We ran r2SCAN meta-GGA on HfAl (P4/mmm) and found that its incompressibility is 119 GPa.
We ran MACE-MPA-0 (machine-learned potential) on aluminium tantalate (Cmmm) and found that its enthalpy of formation is -3.1 eV atom⁻¹.
When SiGe (Imm2) is calculated with DFT-LDA, the atomic volume is 21 Å3/atom.
When wurtzite zinc telluride (P6$_{3}$mc) is calculated with DFT (PBE), the incompressibility is 43 GPa. Experiment gives ZnTe (F-43m) a bulk modulus of 51 GPa.
When cubic barium tin oxide is calculated with HSE06@PBE, the computed bandgap is 2.5 eV. When BaSnO3 (Pm-3m) is measured, the band gap is 3.1 eV (perovskite).
We ran PW91 on LaHfNO$_{2}$ (Imma) (remark: doubtful: it includes the strain energy of another functional's geometry) and found that its enthalpy of formation is -2.9 eV atom⁻¹.
When HgZnSSe (R3m) is calculated with DFT (PBE), the atomic volume is 25 Å3/atom.
When lisitsynite (KBSi$_{2}$O$_{6}$) (-1.5% strain applied along the [001] axis) is calculated with DFT (PBEsol), the strain energy per atom is 1.187 meV atom⁻¹ and the uniaxial stress (tension positive) is -2.024 GPa.
We ran DFT (PBE) on Zr$_{2}$TiSiO$_{8}$ (Cmmm) (-1% strain applied along the [100] axis) (remark: doubtful) and found that its CBM effective mass is 1.65 m_0.
We ran MACE-MPA-0 (machine-learned potential) on FeCoPdNi (Pmm2) (remark: without LO-TO splitting) and found that its maximum zone-center phonon frequency (no LO-TO splitting) is 238 1/cm.
We ran MACE-MPA-0 (machine-learned potential) on W4Ta3 (I4mm) (remark: without LO-TO splitting) and found that its maximum zone-center phonon frequency (no LO-TO splitting) is 169 1/cm.
We ran MACE-MPA-0 (machine-learned potential) on Au$_{3}$Fe (C2/m) and found that its enthalpy of formation is 0.1 eV atom⁻¹.
We ran DFT (PBE) on a 2D form of GeBiInTe$_{4}$ and found that its length of lattice vector a is 4.334 angstrom, its avg. NN distance r$_{NN}$ is 2.995 angstrom, its vertical height h between the lowest and highest atoms is 10.74 angstrom, its distance from germanium to the closest atom in its first coordination shell is 3.010 angstrom and its distance from germanium to the furthest atom in its first coordination sphere is 3.011 angstrom.
When AuCu5Sn4Bi2 (Cm) (-0.75% biaxial strain in the (001) plane) is calculated with DFT (PBEsol), the atomic volume is 20 Å3/atom.
We ran HSE06@PBE on GaAlO$_{3}$ (R3c) ((0001) biaxial strain, ε = +0.5%) and found that its computed min. direct gap is 5.987 eV. As measured, GaAlO3 (alloy, R-3c) has a band gap of 6.45 eV (film, XPS energy-loss onset).
When In$_{3}$GaP$_{3}$As (R3m) ((0001) biaxial strain, ε = +1%) is calculated with GFN1-xTB (tight binding), the strain energy per atom is 1.820 meV atom⁻¹ and the ⟨σ$_{∥}$⟩ (tension positive) is 1.118 GPa.
We ran DFT (PBE) on MgZn4S5 (R3m) and found that its atomic volume is 21 Å3/atom.
When Zr$_{3}$Si$_{3}$N$_{8}$ (C2) (under 8 GPa pressure) is calculated with PET-OMAD-S+D3(BJ) (machine-learned potential), the atomic volume is 11 Å3/atom.
When Mn$_{4}$GaAlC$_{4}$ (C2/m) (at the lattice parameters of Mn$_{4}$GaAlB$_{4}$) is calculated with WC, the density of states within about 0.2 eV of the Fermi energy is 0.620 states/eV per atom, the electron spin polarization in an energy window around E$_{F}$ is -21.95 % and the highest spin magnetic moment among all atomic sites is 1.462 μ_B.
We ran DFT (PBEsol) on HfTiN (Cmmm) ((100) biaxial strain, ε = -3%) and found that its density of states within about 0.2 eV of the Fermi energy is 0.429 states/eV per atom, its strain energy per atom is 43.10 meV atom⁻¹ and its ⟨σ$_{∥}$⟩ (tension positive) is -17.59 GPa.
We ran PET-MAD-S 1.6 (machine-learned potential) on lanthanum yttrium oxide (P3m1) ((0001) biaxial strain, ε = +3%) and found that its atomic volume is 15 Å3/atom.
We ran DFT (PBEsol) on cubic lead titanium oxide (Pmmm prior to relaxation) (remark: without LO-TO splitting) and found that its maximum zone-center phonon frequency (no LO-TO splitting) is 487 1/cm. Experimentally, PbTiO3 (tetragonal perovskite, P4mm) has a highest zone-centre phonon of 626.8 cm⁻¹ (ceramic, 300 K, unpolarised Raman).
When ZrSi2CGe2 (P3m1) is calculated with AM05, the atomic volume is 16 Å3/atom.
We ran DFT (PBEsol) on fluorite-type lead difluoride and found that its lowest zone-center optical phonon frequency (negative if imaginary) is 108.9 1/cm, its mean electronic dielectric constant ε$_{∞}$ is 3.397, its mean long-wavelength refractive index is 1.843 and its birefringence (n$_{e}$ − n$_{o}$) is 0.000. When it is measured, the electronic permittivity is 2.9 (fluorite, approximate value) and the refractive index is 1.818 (cubic, single crystal, at 400 nm).